DFT results

PBE+D3(BJ) predicts that Hf$_2$TiS$_6$ [P$\bar{3}$m1, #164] has a cell parameter a of 3.530 Å and a unit-cell edge length c of 17.02 Å. PBEsol predicts that InAlPAs [P3m1] (under +1% of biaxial strain in the (0001) plane (on the ordered crystal's own axes)) has a cell parameter a of 4.119 Å and a unit-cell edge length c of 6.654 Å. PBEsol gives Fe at the Ni position in CoNi$_3$Si$_8$ [Pm$\bar{3}$m, #221] (1 out of 12) a cell parameter a of 5.350 Å, an average nearest-neighbor distance at the 8-coordinate dopant site of 2.292 Å and a relative change in volume per atom of -0.347 %. In the lab, InN (P63mc) shows a = 3.53, c = 5.69 Å. PBEsol predicts that w-InN has a cell parameter a of 3.538 Å and a unit-cell edge length c of 5.718 Å. PBE gives FeIn$_2$S$_4$ [I4$_1$/amd, #141] a cell parameter a of 7.544 Å and a unit-cell edge length c of 10.67 Å. r2SCAN predicts that Ga substituting for Ir in IrO2 [Pa-3] (1 in 8) has a cell parameter a of 4.870 Å, an average nearest-neighbor distance at the 6-coordinate dopant site of 2.000 Å and a relative change in volume per atom of -0.669 %. PBE gives a (001) film of LaSb (about 13 Å thick) a cell parameter a of 4.627 Å, an avg. NN distance r$_{NN}$ of 3.231 Å and a geometric thickness (center to center of the outermost atoms) of 9.903 Å. PBEsol predicts that Zn at the Ga position in InGa$_2$As$_2$Sb [Cm, #8] (1 in every 10, with -1% equibiaxial strain parallel to (001) in the ordered crystal's frame) has a cell parameter a of 7.281 Å, a cell parameter along the b axis of 12.54 Å, a unit-cell edge length c of 4.149 Å, an average nearest-neighbor distance at the 4-coordinate dopant site of 2.482 Å and a relative change in volume per atom of -0.533 %. PBE+D3(BJ) predicts that Te substituting for S (site 1 of 5) in Sn3S5Se [P3m1] (1 in 20) has a cell parameter a of 3.715 Å, a unit-cell edge length c of 17.77 Å, an average nearest-neighbor distance at the 3-coordinate dopant site of 2.865 Å and a relative change in volume per atom of 1.906 %. PBEsol predicts that TiSi [Cmmm] has a cell parameter a of 3.623 Å, a cell parameter along the b axis of 4.109 Å and a unit-cell edge length c of 3.792 Å. r2SCAN predicts that SnSiGeO$_6$ [P1, #1] has a cell parameter a of 4.881 Å, a cell parameter along the b axis of 5.184 Å and a unit-cell edge length c of 5.749 Å. PBE gives In at the Sc position in thortveitite (Sc$_2$Si$_2$O$_7$) (1 out of 6) a cell parameter a of 6.586 Å, a cell parameter along the b axis of 8.617 Å, a unit-cell edge length c of 4.742 Å, an average nearest-neighbor distance at the 6-coordinate dopant site of 2.207 Å and a relative change in volume per atom of 0.868 %. Measurements on BaWO4 (I41/a) find a = 5.615, c = 12.733 Å (powder, diffraction) and a density of 6.4 g/cm³ (tetragonal). PBE gives scheelite-type BaWO$_4$ a cell parameter a of 5.696 Å, a unit-cell edge length c of 12.90 Å, a density of 6.111 g cm⁻³, an avg. NN distance r$_{NN}$ of 1.959 Å and an average distance from W to its 4 nearest neighbors of 1.794 Å. r2SCAN predicts that Bi at the S position (next to 2 Pb and 4 Sn) in Pb$_3$SnS$_4$ [P4/mmm, #123] (25% Bi doping) has a cell parameter a of 4.261 Å, a unit-cell edge length c of 12.33 Å, an average nearest-neighbor distance at the 6-coordinate dopant site of 3.085 Å and a relative change in volume per atom of 6.814 %. In experiments on Fe3PO7 (R3m), a = 7.999, c = 6.852 Å (rhombohedral, hexagonal setting, 100 K, synchrotron X-ray powder diffraction). PBEsol predicts that grattarolaite (Fe3PO7) [R3m] (remark: not the ground state) has a cell parameter a of 8.049 Å and a unit-cell edge length c of 6.919 Å. rev-vdW-DF2 gives a Cr dopant on a Mo site in HfMoSe3Te [No. 156] (1 out of 4) (remark: doubtful) a cell parameter a of 3.471 Å, a unit-cell edge length c of 13.38 Å, an average nearest-neighbor distance at the 6-coordinate dopant site of 2.508 Å and a relative change in volume per atom of -0.874 %. PBE predicts that a two-dimensional structure of ZrTiSe$_2$Te$_2$ has a cell parameter a of 3.775 Å, a cell parameter along the b axis of 6.546 Å and a geometric thickness (center to center of the outermost atoms) of 3.366 Å. PBEsol predicts that GeSi$_2$C$_2$Sn [P3m1, #156] has a cell parameter a of 3.486 Å and a unit-cell edge length c of 8.748 Å. r²SCAN+rVV10 predicts that GeBi$_2$Te$_4$ [R3m, #160] has a cell parameter a of 4.316 Å and a unit-cell edge length c of 42.47 Å. r2SCAN predicts that Bi at the Sn position (next to 3 S and 3 Se) in PbSn$_2$SSe$_2$ [P3m1, #156] (12.5% Bi doping) has a cell parameter a of 4.276 Å and an average nearest-neighbor distance at the 6-coordinate dopant site of 2.964 Å. PBE+D3(BJ) gives Pb at the Au position in AuSbTe$_2$ [R3m, #160] (1 out of 7) a cell parameter a of 4.172 Å, a unit-cell edge length c of 21.68 Å, an average nearest-neighbor distance at the 6-coordinate dopant site of 3.086 Å and a relative change in volume per atom of 2.623 %. In the lab, InAs (F-43m) shows a = 6.05 Å (zinc blende) and a density of 5.66 g/cm³ (300 K). PBE gives zinc blende InAs a cell parameter a of 6.190 Å, a density of 5.313 g cm⁻³, an avg. NN distance r$_{NN}$ of 2.681 Å and an average distance from In to its 4 nearest neighbors of 2.681 Å. PBEsol predicts that Ge substituting for Al in Fe2AlO4 spinel [Fd-3m] (1 in 4) has a cell parameter a of 8.278 Å, an average nearest-neighbor distance at the 4-coordinate dopant site of 1.786 Å and a relative change in volume per atom of 0.672 %. PBEsol gives Ga at the Sn position in SnSi$_3$ [Fmm2, #42] (12.5% Ga doping) a cell parameter a of 3.996 Å, a cell parameter along the b axis of 9.598 Å, a unit-cell edge length c of 10.09 Å and a relative change in volume per atom of -1.449 %. PBE gives HfVH$_4$ [R$\bar{3}$m, #166] a cell parameter a of 3.187 Å, a unit-cell edge length c of 15.69 Å, a density of 8.431 g cm⁻³, an avg. NN distance r$_{NN}$ of 1.892 Å and an average distance from Hf to its 8 nearest neighbors of 2.012 Å. PBEsol predicts that In$_3$GaAl$_2$N$_6$ [P3m1, #156] has a cell parameter a of 3.327 Å and a unit-cell edge length c of 16.32 Å. r2SCAN gives Sb at the Si position (site 5 of 6) in Si$_3$CGe$_2$ [P3m1, #156] (16.7% Sb doping) a cell parameter a of 3.772 Å, an average nearest-neighbor distance at the 4-coordinate dopant site of 2.352 Å and a relative change in volume per atom of 7.972 %. PBEsol predicts that N at the O position in cuprite Cu$_2$O (1 out of 8) has a cell parameter a of 4.216 Å, an average nearest-neighbor distance at the 4-coordinate dopant site of 1.789 Å and a relative change in volume per atom of -0.483 %. r2SCAN gives P substituting for C (site 1 of 6) in TaSi5C6 [P3m1] (4.17% P) a cell parameter a of 3.141 Å, a unit-cell edge length c of 15.80 Å, an average nearest-neighbor distance at the 4-coordinate dopant site of 2.180 Å and a relative change in volume per atom of 2.403 %. PBEsol gives TiSiO4 [P2] a cell parameter a of 5.813 Å, a cell parameter along the b axis of 5.326 Å, a unit-cell edge length c of 9.230 Å, a density of 2.440 g cm⁻³, an avg. NN distance r$_{NN}$ of 1.676 Å and a conventional-cell β of 90.09 °. PBE predicts that W$_2$AlN [P6$_3$/mmc, #194] has a cell parameter a of 2.836 Å, a unit-cell edge length c of 14.89 Å, a density of 13.09 g cm⁻³, an avg. NN distance r$_{NN}$ of 2.341 Å and a minimum nearest-neighbour distance of 2.189 Å. In the lab, Ca2SnO4 (Pbam) shows a = 5.75, b = 9.699, c = 3.266 Å (orthorhombic Pb2PtO4-type, powder XRD, on the paper's own axes). PBEsol predicts that Ca$_2$SnO$_4$ [Pbam, #55] has a cell parameter a of 5.727 Å, a cell parameter along the b axis of 9.663 Å, a unit-cell edge length c of 3.266 Å, a density of 4.830 g cm⁻³, an avg. NN distance r$_{NN}$ of 2.157 Å and a minimum nearest-neighbour distance of 2.040 Å.